First-principles data

Formula	Space group	System	Functional	Remark	Result	measured
IrPt3	P4/nmm	-	HSEsol	-	average DOS within approximately ±0.2 eV of the Fermi level 1.079 states/eV per atom	-
WRhPt	I4mm	(110) slab, d_slab = 7.8 Å	DFT-LDA	-	work function φ 5.1 eV	-
gold(II) fluoride	Cmce	free-standing 2D crystal, 1L	HSE06+D3(BJ)	-	work function φ 6.7 eV	-
fluorite-type PtSn2	Fm-3m	W substituting for Pt, 1 in 8	AM05	-	average DOS within approximately ±0.4 eV of the Fermi level 0.416 states/eV per atom	-
CoNiSi2	P21	(100) surface, 13.2 Å film	GGA-PBEsol	-	average DOS within approximately ±0.2 eV of the Fermi level 0.341 states/eV per atom	-
VNbCSn	P-3m1	chromium-for-vanadium substitution (Cr_{V}), 1 of 8 replaced	r²SCAN	doubtful	energy of substitution 0.9 eV	-
Ni3Cu4	C2/m	(100) surface, 5.4 Å film	PBEsol+SOC	-	work function φ 4.5 eV	-
Nb4Ru5Zn	P4/mmm	(101) surface, 12.3 Å film	vdW-DF3-opt2	-	average DOS within approximately ±0.2 eV of the Fermi level 0.627 states/eV per atom	-
TiNb2Sb	P42/mmc	neutral Sb-on-Ti antisite, 32-atom cell	HSE12	-	average DOS within approximately ±0.4 eV of the Fermi level 0.546 states/eV per atom	-
Rb2KAs	P63/mmc	silicon-for-arsenic substitution (Si_{As}), 1 of 8 replaced	HSE	-	calculated E_gap (HOMO-LUMO) 0.000 eV	-
HfFe4Ge2	P42/mnm	(100) surface, 10.4 Å film	GGA-PBEsol	-	average DOS within approximately ±0.2 eV of the Fermi level 0.874 states/eV per atom; spin polarization P close to the Fermi level 3.75 %; maximum local spin moment 2.401 μB	-
TiMo2	I4/mmm	(110) slab, d_slab = 6.6 Å	GGA-PBEsol	-	work function φ 4.7 eV	-
beta-trilithium tantalate	-	-	HSE	-	calculated largest spacing between adjacent energy levels near the Fermi level 6.202 eV; calculated E_gap (HOMO-LUMO) 6.202 eV	smallest direct gap 4.85 eV (diffuse reflectance)
La2Cu8AlIn	Immm	-	WC	-	average DOS within approximately ±0.4 eV of the Fermi level 0.532 states/eV per atom	-
Ti4InSnC2	P-6m2	neutral tin vacancy (V_{Sn}), 32-atom cell, chemical potentials of the pure elements	r²SCAN	-	E_form 1.8 eV	-
Ga3AlN2P2	R3m	(11-20) slab, d_slab = 7.0 Å	r²SCAN	-	average distance from each atom to its closest neighbor 1.990 Å; z_max − z_min of the slab's atomic positions 6.327 Å; shortest interatomic distance 1.806 Å	-
Ra2Bi3SbO12	C2	-	r²SCAN	-	average volume per atom 18 Å³/atom	-
Rb2Li2ZrTe4	C2	neutral rubidium vacancy (V_{Rb}), 36-atom cell, chemical potentials of the pure elements	r²SCAN	-	E_form 3.3 eV	-
cubic BaFeO3	Pm-3m	-	r²SCAN	doubtful	spin polarization P close to the Fermi level 36.34 %	-
PdAu	C2/m	neutral interstitial hydrogen atom (H_{i}), Au-rich limit, 36-atom supercell	HSE	doubtful: it includes the strain energy of another functional's geometry	E_form -0.2 eV	-
cobalt phosphosulphide	P21/c	(010) slab, d_slab = 13.4 Å	HSE	-	electron affinity 4.4 eV	-
RhAg2Zn5	I4/mmm	(100) slab, d_slab = 7.8 Å	GGA-PBEsol	-	work function φ 4.5 eV	-
W3Mo2S7Se3	Cm	-	rVV10	-	calculated largest spacing between adjacent energy levels near the Fermi level 0.854 eV; calculated E_gap (HOMO-LUMO) 0.854 eV	-
BeZnS2	Pmn21	-	v2-sregTM	doubtful	hole effective mass mh* harmonically averaged over directions 0.736 mₑ	-